Simulation summary

Q: What does r2SCAN give for a bromine dopant on a chlorine site (site 2 of 2) in rhombohedral CaCl6Na2Pb in R3 (1 in 18)?
A: The ΔE_sub is 0.40 eV.

Q: What does HSE06+D3(BJ) give for an atomically thin sheet of rhombohedral Bi3S4 in R-3m (1 layer)?
A: The calculated bandgap is 0.00 eV.

Task: estimate the r2SCAN+SOC result for the (010) surface of orthorhombic AuCaSr2 in Pnma (5.2 Å film).
Answer: electron work function 2.39 eV

Task: estimate the r2SCAN+rVV10 result for a neutral O vacancy (next to 1 Fe and 1 Mn) in Sr2MnFeO6 in P4/mmm (40-atom cell).
Answer: average DOS within approximately ±0.4 eV of the Fermi level 0.082 states/eV per atom, spin polarization near the Fermi level 59.48 %, cell spin magnetic moment 29.97 μ_B and highest spin moment of any atom 3.683 μ_B

Q: What does r2SCAN give for a lithium dopant on an iron site in hexagonal FeH3Na in P63/mmc (1 in 6)?
A: The lattice parameter along the a axis is 5.109 Å, the lattice constant c is 4.626 Å, the avg. dopant–NN distance (6 neighbors) is 1.942 Å and the lattice volume change on a per-atom basis is 3.050 %.

Task: estimate the PBEsol result for a neutral vacancy on the aluminum sublattice (site 2 of 2) in rhombohedral Al2Te6Zn3 in R3 (33-atom cell) (remark: doubtful: the moment doesn't fit the electron count, so bands are partly filled on this k-mesh).
Answer: cell spin magnetic moment 0.555 μ_B and highest spin moment of any atom 0.049 μ_B

Q: What does r2SCAN-L give for orthorhombic AgSe3Sn2 in Immm?
A: The average DOS within approximately ±0.2 eV of the Fermi level is 0.358 states/eV per atom.

Task: estimate the WC result for a (010) film of ScHfAu4 (about 9 Å thick ({100} on the underlying tetragonal axes)).
Answer: average DOS within approximately ±0.2 eV of the Fermi level 0.532 states/eV per atom

Task: estimate the r2SCAN+D3(BJ) result for an atomically thin sheet of rhombohedral Br2Sr2Te in R-3m (1 layer).
Answer: CBM depth below vacuum 2.78 eV

Q: What does PBEsol give for the (110) surface of cubic GaRu2V in Fm-3m (4.2 Å film)?
A: The electron work function is 4.80 eV.

Task: estimate the HSE06 result for the (100) surface of tetragonal CaCu2Mg2 in I4/mmm (8.3 Å film) (remark: doubtful).
Answer: average DOS within approximately ±0.2 eV of the Fermi level 0.439 states/eV per atom

Task: estimate the HSE06 result for chalcopyrite As2MgSi.
Answer: calculated largest spacing between adjacent energy levels near the Fermi level 1.831 eV and calculated HOMO-LUMO gap 1.831 eV
As measured, it has an optical gap of 1.83 eV (at an unstated temperature).

Task: estimate the WC result for BaSrTi2O6 in Fm-3m (remark: doubtful: it includes the strain energy of another functional's geometry).
Answer: excess enthalpy over a mechanical mixture of Pm-3m SrTiO3 and Pm-3m BaTiO3 6.222 meV atom⁻¹

Q: What does PBEsol give for a neutral hafnium-on-zirconium antisite (site 1 of 2) in rhombohedral C5Hf2MoZr2 in R3m (30-atom cell, from the pure elements) (remark: doubtful: the cells may differ in a second way, such as a distortion that only some of them made, so their differences needn't come from the stated change)?
A: The formation energy is -0.14 eV.

Task: estimate the PBEsol result for an arsenic dopant on a rhodium site in cubic CrRh3 in Pm-3m (1 in 24).
Answer: average DOS within approximately ±0.4 eV of the Fermi level 0.954 states/eV per atom, spin polarization near the Fermi level 37.97 %, cell spin magnetic moment 10.33 μ_B and highest spin moment of any atom 1.938 μ_B

Q: What does HSE06 give for a neutral gold-on-tin antisite (next to 2 Sn) in triclinic AuSn3Sr3 in P-1 (28-atom cell)?
A: The average DOS within approximately ±0.4 eV of the Fermi level is 0.336 states/eV per atom.

Task: estimate the HSE06 result for the (111) surface of cubic Te in Pm-3m (10.9 Å film) (remark: doubtful: the gap is so narrow that the bands may be crossed or inverted).
Answer: calculated minimum direct band gap 0.814 eV
When bulk Te (hexagonal, P3121) is measured, the band gap is 0.34 eV.

Task: estimate the rVV10 result for an atomically thin sheet of FeOCl-type ClNZr (2 layers).
Answer: valence band maximum below the vacuum level 6.62 eV

Task: estimate the r2SCAN+rVV10 result for a neutral antimony self-interstitial in triclinic RbS2Sb in P-1 (32-atom cell).
Answer: calculated largest spacing between adjacent energy levels near the Fermi level 1.173 eV and calculated HOMO-LUMO gap 0.000 eV

Q: What does r2SCAN give for hexagonal Al3CuGe2Mg3 in P-62m?
A: The lattice parameter along the a axis is 6.669 Å, the lattice constant c is 4.014 Å, the crystallographic density Dx is 3.895 g/cm^3, the average nearest-neighbour interatomic distance is 2.607 Å and the average bond length from Mg to its 11 closest atoms is 2.970 Å.

Task: estimate the PBEsol result for a vanadium dopant on a titanium site in tetragonal Ga4MnTi in P4/mmm (1 in 4).
Answer: ΔE_sub 0.47 eV

Task: estimate the PBEsol result for the (0001) surface of hexagonal CdO in P63/mmc (9.5 Å film).
Answer: CBM depth below vacuum 5.03 eV

Q: What does r2SCAN give for neutral hydrogen in an interstitial position in rhombohedral Cl6IrLiNa2 in R3 (40-atom cell, from the pure elements)?
A: The formation energy is 1.18 eV.

Q: What does SCAN give for CdNbVO6 in Amm2 (remark: doubtful: it includes the strain energy of another functional's geometry)?
A: The ΔEf is -2.34 eV per atom.

Q: What does r2SCAN give for Na substituting for Sr in SrCa2ZnN in Pmmm (1 in 6)?
A: The average DOS within approximately ±0.4 eV of the Fermi level is 0.637 states/eV per atom.

Q: What does r2SCAN give for the (11-20) surface of rhombohedral O3V2 in R-3 (9.5 Å film) (remark: doubtful)?
A: The electron work function is 4.13 eV.
Measurements on O3V2 (R-3c) find a work function of 4.9 eV (photoemission spectroscopy).

Task: estimate the BLYP result for LaZrCu in Cmcm.
Answer: average DOS within approximately ±0.2 eV of the Fermi level 1.015 states/eV per atom

Q: What does HSE12s give for the (010) surface of monoclinic Bi2FeO6Sn in P21/c (6.0 Å film)?
A: The calculated bandgap is 3.05 eV.

Q: What does SevenNet-0 (machine-learned potential) give for orthorhombic CuSSb in Pnma (remark: without LO-TO splitting)?
A: The top zone-centre optical mode is 302 cm⁻¹.

Q: What does LDA give for an iron dopant on a ruthenium site (site 5 of 7) in trigonal Co5Ru7 in P3m1 (14.3% Fe) (remark: not the ground state)?
A: The average DOS within approximately ±0.4 eV of the Fermi level is 1.268 states/eV per atom, the spin polarization near the Fermi level is -6.97 %, the cell spin magnetic moment is 7.786 μ_B and the highest spin moment of any atom is 1.666 μ_B.

Q: What does PBEsol give for orthorhombic ordered Zr0.75Ti0.25Se in Fdd2?
A: The average DOS within approximately ±0.4 eV of the Fermi level is 0.451 states/eV per atom.

Q: What does MACE-MPA-0 (machine-learned potential) give for tetragonal Cd2HgTe4Zn in P-42m?
A: The mean atomic volume is 35.0 Å^3/atom.